1. trigonal intermetallic InGa2Bi3 (P3m1, No. 156), +0.8% biaxial strain in the (0001) plane: DFT-PBEsol unit-cell edge length a 4.597 Å, lattice constant c 11.18 Å, density 7.150 g/cc, average distance from each atom to its closest neighbor 2.773 Å, shortest Bi–neighbor distance in the first coordination shell 2.740 Å, d_max from Bi to its first coordination shell 2.904 Å
2. monoclinic Sc8P3I3 (C2/m, No. 12), -1.5% uniaxial strain along [001]: SevenNet-0 (machine-learned potential) average volume per atom 24.1 Å^3/atom
3. In8P3As2Sb3 (Pm), +3% biaxial strain in the (100) plane: DFT-PBEsol average volume per atom 30.6 Å^3/atom
4. trigonal Zn5MgSe3Te3 (P3m1, No. 156): PBE+U (remark: doubtful: the differences between the cells may be largely numerical noise or rounding) effective mass of electrons 0.13 m_0
5. ordered HfS0.5SeTe0.5, isolated sheet: DFT-PBE (remark: doubtful) ionization potential 5.13 eV
6. trigonal ordered In0.75Al0.25N (P3m1, No. 156): DFT-PBEsol θD^el 430.5 K
7. tetragonal barium hafnium vanadium oxide (Ba2HfVO6) (P4/mmm, No. 123): DFT-PBE electronic density of states near the Fermi level (within about 0.2 eV) 0.297 states/eV per atom, electron spin polarization in an energy window around EF 94.26 %, maximum local spin moment 0.963 μB
8. monoclinic SnHfS2Se2 (C2, No. 5): GLLB-SC hole conductivity effective mass (directional harmonic mean) 0.914 m_0
9. tetragonal ordered GaP0.5Sb0.5 (P-4m2, No. 115), P-4m2 order with 50% unlike pairs: DFT-r2SCAN average volume per atom 24.3 Å^3/atom
10. W (P63/mmc): DFT-r2SCAN (remark: without LO-TO splitting) top zone-centre optical mode 216 1/cm
11. tetragonal intermetallic Zr2Ag (I4/mmm, No. 139): DFT (LDA) average volume per atom 20.0 Å^3/atom [expt.: volume = 21.08 Å³/atom (diffraction)]
12. orthorhombic GeSi5 (Pmma, No. 51): DFT-PBE average volume per atom 21.0 Å^3/atom
13. orthorhombic perovskite calcium manganite: DFT-r2SCAN (remark: not the ground state) unit-cell edge length a 5.292 Å, b lattice parameter 7.446 Å, lattice constant c 5.256 Å, density 4.586 g/cc, average distance from each atom to its closest neighbor 1.985 Å [expt.: a = 5.279, b = 7.448, c = 5.264 Å (orthorhombic distorted perovskite, Pnma setting, on the paper's own axes)]
14. rhombohedral B2NP (R3m, No. 160): DFT-PBE bulk modulus B0 212 GPa
15. cubic TiAl3 (titanium trialuminide) (Pm-3m, No. 221), on the lattice of HfAl3: DFT-PBEsol electronic density of states near the Fermi level (within about 0.2 eV) 0.629 states/eV per atom, arithmetic mean of the Voigt and Reuss shear moduli 55.08 GPa, Young's modulus (Voigt–Reuss–Hill average) 134.2 GPa, elastic constant C11 146.4 GPa, elastic constant C12 45.66 GPa, elastic constant C44 58.46 GPa [expt.: unstrained TiAl3 (tI8, I4/mmm): shear modulus = 93 GPa (polycrystal, average of single-crystal constants); unstrained TiAl3 (I4/mmm): Young's modulus = 215 GPa]
16. trigonal ordered CuAl0.25Ga0.75O2 (P-3m1, No. 164), +2.4% biaxial strain in the (0001) plane, other dimensions held: PET-OMAD-S (machine-learned potential) E_strained − E_unstrained 12.09 meV/atom, ⟨σ∥⟩ (tension positive) 7.160 GPa
17. trigonal intermetallic CoNi2 (P-3m1, No. 164), +4.5% shear strain between [1-100] and [0001]: DFT-r2SCAN average distance from each atom to its closest neighbor 2.440 Å, shortest Ni–neighbor distance in the first coordination shell 2.440 Å, d_max from Ni to its first coordination shell 2.526 Å
18. hexagonal tantalum niobium nitride (TaNb5N6) (P-6m2, No. 187): SevenNet-0 (machine-learned potential) arithmetic mean of the Voigt and Reuss shear moduli 87.54 GPa, Young's modulus (Voigt–Reuss–Hill average) 240.0 GPa, elastic constant C11 374.6 GPa, elastic constant C12 267.2 GPa, elastic constant C13 261.1 GPa, elastic constant C33 476.8 GPa
19. rock-salt silver chloride, +0.8% uniaxial strain along [001]: MACE-MPA-0 (machine-learned potential) average volume per atom 22.3 Å^3/atom [expt.: unstrained AgCl (Fm-3m): volume = 21.33 Å³/atom (diffraction)]
20. ZrO2 (P42/nmc), -2.4% biaxial strain in the (110) plane: MACE-MPA-0 (machine-learned potential) average volume per atom 11.3 Å^3/atom [expt.: unstrained ZrO2 (P42/nmc): volume = 11.16 Å³/atom (diffraction)]
21. Ga3TeSeS, isolated sheet: MACE-MPA-0 (machine-learned potential) ΔEf -0.54 eV/atom
22. orthorhombic ScTaO4 (scandium tantalate) (Pnc2, No. 30): DFT-HSE06 computed minimum direct band gap 5.233 eV
23. monoclinic niobium tungsten molybdenum sulfide (NbWMo2S8) (Cm, No. 8), -1.2% uniaxial strain along [010]: DFT (LDA) (remark: doubtful: the average over energy may be far from the value at the Fermi level itself, and can even change the other way) electronic density of states near the Fermi level (within about 0.4 eV) 0.239 states/eV per atom
24. FeCoPtNi (Pmmm): EAM (force field) bulk modulus B0 185 GPa
25. orthorhombic zirconium nickel germanide (ZrNiGe2) (Pmn2_1, No. 31), +0.5% biaxial strain in the (001) plane: DFT-PBE d_max from Ni to its first coordination shell 2.501 Å, strain perpendicular to the (001) plane -0.410 %
26. monoclinic bismuth vanadium selenide (BiVSe4) (P2_1/m, No. 11), started as P21: HSEsol (remark: doubtful: it includes the strain energy of another functional's geometry) energy relative to the Cmcm phase -38.57 meV/atom
27. orthorhombic intermetallic Ni2GaBi (Pmn2_1, No. 31), -0.75% uniaxial strain along [001]: SevenNet-l3i5 (machine-learned potential) E_strained − E_unstrained 0.174 meV/atom, uniaxial normal stress (compression negative) -0.469 GPa
28. cubic PdS (palladium sulfide) (Fm-3m, No. 225): MACE-MPA-0 (machine-learned potential) average volume per atom 16.2 Å^3/atom [expt.: PdS (P42/m): volume = 17.07 Å³/atom (diffraction)]
29. trigonal MgSnN2 (magnesium tin nitride) (P3m1, No. 156): DFT-PBEsol bulk modulus B0 122 GPa
30. tetragonal Pb2OS (P-4m2, No. 115): rev-vdW-DF2 average volume per atom 22.7 Å^3/atom
31. trigonal ordered Cd0.5Zn0.5S (P3m1, No. 156), +2% uniaxial strain along [0001]: Stillinger-Weber (force field) E_strained − E_unstrained 2.753 meV/atom, uniaxial normal stress (compression negative) 1.917 GPa
32. orthorhombic intermetallic HoNi2Zn (Pnma, No. 62): DFT-PBE unit-cell edge length a 6.969 Å, b lattice parameter 6.459 Å, lattice constant c 5.658 Å